DFT results

Task: estimate the rev-vdW-DF2 result for the (11-20) surface of LaY (space group R3m) (3.7 Å film).
Answer: vacuum work function 2.9 eV

Task: estimate the PBE+D3(BJ) result for a nanosheet of Sn₂Ge₂H (Cl substituted for the outermost H atoms).
Answer: vacuum work function 5.9 eV

Task: estimate the r²SCAN result for the (100) surface of TaPt3 (space group Pmmn) (6.8 Å film).
Answer: vacuum work function 5.1 eV

Task: estimate the GGA-PBE result for the (0001) surface of D019 Ti3Sn (space group P63/mmc) (7.1 Å film).
Answer: vacuum work function 4.2 eV

Q: What does DFT-LDA give for the ScGa(110) surface (space group Pm3̄m) (d_slab = 14.2 Å)?
A: The vacuum work function is 4.0 eV.

Task: estimate the DFT-LDA result for a sheet of Bi2TaNbSe8.
Answer: vacuum work function 5.7 eV

Q: What does DFT-LDA give for the Ni₃Sn₄(001) surface (space group C2/m) (d_slab = 9.9 Å)?
A: The vacuum work function is 4.6 eV.

Task: estimate the DFT-LDA result for the NiAs-type CrSb(112̄0) surface (space group P6₃/mmc) (d_slab = 3.9 Å).
Answer: vacuum work function 5.2 eV

Task: estimate the DFT-LDA result for the Al₂Ru(311) surface (space group Fm3̄m) (d_slab = 12.2 Å).
Answer: vacuum work function 4.3 eV

Task: estimate the r²SCAN result for the Ir₅CoAl₆(010) surface (space group Cmmm) (d_slab = 19.1 Å) (remark: doubtful).
Answer: vacuum work function 5.0 eV

Task: estimate the GGA-PBE result for the HfTiN₂(110) surface (space group P4/mmm) (d_slab = 6.6 Å).
Answer: vacuum work function 2.5 eV

Task: estimate the GGA-PBEsol result for the MoCrSi₂(001) surface (space group P2₁) (d_slab = 9.4 Å).
Answer: vacuum work function 4.1 eV

Q: What does GGA-PBE give for the CoAuSb₄(110) surface (space group P2/m) (d_slab = 12.7 Å)?
A: The vacuum work function is 4.5 eV.

Task: estimate the DFT-LDA result for a (110)-oriented slab of In₂TeSe (film thickness ~9 Å, {100}-oriented with respect to the parent cubic axes, La in place of the outermost In) (remark: doubtful: the k-mesh, or the interpolation on it, may be too coarse).
Answer: vacuum work function 4.0 eV

Q: What does GGA-PBE give for the (10-10) surface of PtCrSb2 (space group P-3m1) (10.7 Å film)?
A: The vacuum work function is 4.6 eV.

Q: What does vdW-DF2 give for a nanosheet of CuSnO₂ (space group P4mm) (layer number N = 1) (remark: doubtful)?
A: The vacuum work function is 5.5 eV.

Q: What does GGA-PBE give for the TiMoN(110) surface (space group I4₁md) (d_slab = 5.9 Å)?
A: The vacuum work function is 3.1 eV.

Task: estimate the WC result for the (110) surface of Ru2PtNi (space group P4mm) (3.8 Å film).
Answer: vacuum work function 5.3 eV

Q: What does r²SCAN give for the CoPdSi₂(100) surface (space group P2₁) (d_slab = 9.2 Å)?
A: The vacuum work function is 4.6 eV.

Q: What does GGA-PBEsol give for the ZrTi₂N₃(001) surface (space group Immm) (d_slab = 9.3 Å)?
A: The vacuum work function is 3.3 eV.

Task: estimate the PBE+D3(BJ) result for a nanosheet of HfSTe (space group P3m1) (3L) (remark: doubtful).
Answer: vacuum work function 4.8 eV

Task: estimate the rev-vdW-DF2 result for a nanosheet of 4Hc-TaSe₂ (space group P6₃mc) (2L).
Answer: vacuum work function 5.6 eV
In the lab, TaSe2 (P63/mmc) shows a work function of 5.5 eV (film, 4 layers, in-situ ultraviolet photoemission).

Q: What does GGA-PBE give for the (0001) surface of Mn3Ir (space group P63/mmc) (6.0 Å film) (remark: doubtful)?
A: The vacuum work function is 5.0 eV.

Task: estimate the vdW-DF-cx result for a (001)-oriented slab of MoPt (approximately 10 Å in thickness, {10-10}-oriented in the parent hexagonal frame, silver in place of the outermost platinum).
Answer: vacuum work function 4.7 eV

Task: estimate the GGA-PBE result for the MnGaGe(100) surface (space group P4/nmm) (d_slab = 9.9 Å).
Answer: vacuum work function 4.5 eV

Task: estimate the GGA-PBEsol result for the orthorhombic NiGe(100) surface (space group Pnma) (d_slab = 8.0 Å).
Answer: vacuum work function 4.7 eV

Q: What does r²SCAN give for a nanosheet of TiSnS₂Se₂ (space group C2/m) (layer number N = 1)?
A: The vacuum work function is 6.0 eV.

Task: estimate the DFT-LDA result for the (11-20) surface of Nb2CO (space group P-6m2) (4.5 Å film).
Answer: vacuum work function 3.6 eV

Q: What does GGA-PBEsol give for the WMoN(112̄0) surface (space group R3m) (d_slab = 5.7 Å)?
A: The vacuum work function is 4.2 eV.

Q: What does DFT-LDA give for the Ti₄O₅(100) surface (space group I4/m) (d_slab = 13.3 Å)?
A: The vacuum work function is 2.9 eV.

Task: estimate the DFT-LDA result for a Pb atom occupying a Ga lattice site (Pb_Ga) in a sheet of AlGaTe₂ (doped with 12.5% lead).
Answer: vacuum work function 4.4 eV

Task: estimate the GGA-PBEsol result for the B2 WMo(110) surface (d_slab = 13.3 Å).
Answer: vacuum work function 4.7 eV